| Compound | Symmetry | Method | B$_{0}$ [GPa] | observed |
|---|---|---|---|---|
| γ-CuBr | - | PBEsol | 55 | bulk modulus 36.6 GPa (powder, high-pressure neutron diffraction) |
| BaCdGa$_{3}$ | I$\bar{4}$m2 | HSE06 | 47 | - |
| RbKPdBr2Cl2 | P2/m | PBEsol | 12 | - |
| CsTlIn$_{2}$Br$_{4}$ | P2/m | PET-OMat-S (machine-learned potential) | 15 | - |